DFT results

## GeSi2 [Imm2], +0.8% biaxial strain in the (001) plane
PET-OMAD-S (machine-learned potential) results
wavenumber of the lowest-lying optical phonon at the Brillouin zone centre (negative if imaginary): 98.17 cm^-1

## marcasite-type ruthenium diarsenide
r2SCAN+rVV10 results
mean atomic volume: 16.7 A^3/atom
measured: volume = 16.61 Å³/atom (diffraction)

## niobium(IV) oxide [R$\bar{3}$m]
rev-vdW-DF2 results
average DOS within approximately ±0.2 eV of the Fermi level: 0.844 states/eV per atom
average v$_{F}$: 2.710 10⁵ m/s

## AgCuSnBi [Pmm2]
DFT-PBE results
formation energy from the elements: 0.06 eV atom⁻¹

## LaAgOSe [P3m1]
r2SCAN+D3(BJ)-ATM results
calculated smallest valence-to-conduction band gap at the same k-point: 0.298 eV

## GeSi$_{3}$O$_{8}$ [C2/m], at 6 GPa
DFT-PBEsol results
directional harmonic mean hole mass ⟨1/m$_{h}$*⟩⁻¹: 1.216 mₑ

## Pt$_{2}$WGa [Fm$\bar{3}$m]
SevenNet-0 (machine-learned potential) results
wavenumber of the lowest-lying optical phonon at the Brillouin zone centre (negative if imaginary): -38.73 cm^-1

## Pt2CoNiSi4 [Pm]
DFT-PBE results
formation energy from the elements: -0.60 eV atom⁻¹

## Ga$_{5}$P$_{3}$As$_{2}$ [R3m], -1.2% biaxial strain in the (0001) plane
PET-MAD-S 1.6+D3(BJ) (machine-learned potential) results
mean atomic volume: 20.5 A^3/atom

## LaPt$_{2}$B [P6$_{2}$22], +4.5% biaxial strain in the (0001) plane, other dimensions held
PET-OMAD-S (machine-learned potential) results
ΔE vs. the undeformed cell: 62.13 meV atom⁻¹
direction-averaged in-plane stress σ$_{ip}$ (positive for tension): 11.18 GPa

## TaNbN$_{2}$ [P3m1]
SevenNet-0 (machine-learned potential) results
c$_{44}$: 27.42 GPa

## GaAl6 [C2/m]
DFT-PBE results
remark: doubtful: it includes the strain energy of another functional's geometry
formation energy from the elements: 0.01 eV atom⁻¹

## Ti$_{2}$V$_{2}$Mn$_{2}$FeCo [P4mm]
SevenNet-0 (machine-learned potential) results
mean atomic volume: 12.4 A^3/atom

## As2Sr2CaCu2O8 [I4/mmm]
DFT (LDA) results
average DOS within approximately ±0.4 eV of the Fermi level: 0.179 states/eV per atom

## TiSiC2 [P3m1]
DFT-PBE results
directional harmonic mean hole mass ⟨1/m$_{h}$*⟩⁻¹: 0.985 mₑ

## Sn$_{3}$P$_{2}$ [Pn$\bar{3}$m]
DFT (r2SCAN) results
ρ$_{calc}$: 4.919 g/cm^3
mean nearest-neighbour (NN) spacing: 2.841 Å
cell parameter a: 6.560 Å
⟨d$_{NN}$⟩ (Sn site, 4-fold coordination): 2.841 Å